formula	space group	case	method	remark	result	lab value
NiSeS	P2₁3, No. 198	-	PBEsol	-	mean density of states in a window of roughly ±0.4 eV centred on EF 0.647 states/eV per atom	-
LiCoCl₃	Cmc2₁, No. 36	↑↓↑↓ spin stacking of (001) planes	rev-vdW-DF2	-	magnetic moment 0.0 Bohr magnetons per atom	-
Ni7Ag	Fm-3m	-	PBEsol+DMFT	-	largest paramagnetic-state d-shell local moment at long times 0.370 μ_B; highest instantaneous on-site magnetic moment of the d electrons 1.038 μ_B; mass enhancement m*/m 2.565	-
L12 ScPd₃	-	-	PBEsol	-	mean density of states in a window of roughly ±0.4 eV centred on EF 0.703 states/eV per atom	-
Y₂Co₅As₂	P4/mmm, No. 123	-	LDA	-	bulk modulus K 150 GPa	-
TaCo3	R-3m	-	SCAN	doubtful: it includes the strain energy of another functional's geometry	enthalpy of formation -0.1 eV per atom	-
Ti3Ni4	I4/mmm	-	PBEsol	-	volume 13 Å³/atom	Ti3Ni4 (R-3): volume = 13.03 Å³/atom (293 K, diffraction)
K₃Ag₃SbAs	R3m, No. 160	under an applied pressure of 6 GPa	GW (G0W0@HSE06)	-	computed bandgap energy 1.4 eV	-
CoPt₂Cu₃	Pmmm, No. 47	+1% (001) biaxial strain	LDA	-	volume 12 Å³/atom	-
Co₂B	P6₃/mmc, No. 194	-	PBEsol	-	mean density of states in a window of roughly ±0.2 eV centred on EF 0.898 states/eV per atom; electron spin polarization in an energy window around EF -43.51 %; shear modulus (VRH average) 110.2 GPa; Hill-averaged Young's modulus 289.8 GPa; elastic modulus C11 362.7 GPa; elastic modulus C12 144.0 GPa	-
YGe2TaO8	I-4m2	+4.5% uniaxial strain along [001]	PBEsol	-	ΔE vs. the undeformed cell 25.24 meV atom⁻¹; stress along the uniaxial loading direction (positive for tension) 14.71 GPa	-
Zr₃GaC	Pm3̄m, No. 221	-	PET-OMat-S (machine-learned potential)	-	bulk modulus K 137 GPa	-
Cr₃Pt₄	I4/mmm, No. 139	-	r2SCAN-L	-	enthalpy of formation -0.1 eV per atom	-
AuPd₂CuSn₂	P3m1, No. 156	-	PET-OMat-S (machine-learned potential)	-	volume 18 Å³/atom	-
LaPtSn₂Si	I4mm, No. 107	-	r2SCAN+SOC	-	enthalpy of formation -0.7 eV per atom	-
SnBr₂	Pnma, No. 62	under uniaxial strain of -3% in the [001] direction	rev-vdW-DF2	-	computed bandgap energy 2.3 eV	unstrained SnBr2 (Pnma): band gap = 3.4 eV
Pd₆Cu₂Zn	Fmmm, No. 69	-	PET-OMat-S (machine-learned potential)	without LO-TO splitting	top zone-centre optical mode 210 cm-1	-
Nb₆MoMn	Pmmm, No. 47	-	TASK	-	computed bandgap energy 0.0 eV	-
BaMnCO₃F₂	P6₃/m, No. 176	↑↓↑↓ spin stacking of (0001) planes	LDA	-	largest single-site spin moment (m_max) 4.523 μ_B	-
Sc₄GeSe₃	P2/c, No. 13	-1% (001) biaxial strain	PBEsol	-	computed bandgap energy 0.0 eV	-
Hf₆CO₂	P3̄1m, No. 162	-	r2SCAN+rVV10	-	enthalpy of formation -1.5 eV per atom	-
L12-ordered CrPt₃	-	-1.5% (110) biaxial strain	r2SCAN	-	mean density of states in a window of roughly ±0.2 eV centred on EF 1.114 states/eV per atom; average Fermi velocity 3.516 10⁵ m/s; electron spin polarization in an energy window around EF 51.16 %; largest single-site spin moment (m_max) 2.896 μ_B	unstrained CrPt3 (Pm-3m): ordered moment = 2.88 μB (for Cr, polarized neutron diffraction)
Ru₆Ag₆CuNi₃	Fmm2, No. 42	[001]–[100] shear strain: +4.5%	HSE06	-	computed bandgap energy 0.0 eV	-
K₂AgAuTe₂	P6̄m2, No. 187	-	PBEsol	-	elastic modulus C33 25.49 GPa; elastic modulus C44 10.97 GPa; Hill-averaged Poisson ratio 0.277; polycrystalline longitudinal sound velocity 2.964 km/s; polycrystalline shear wave velocity 1.647 km/s; Debye characteristic temperature from elastic data 174.3 K	-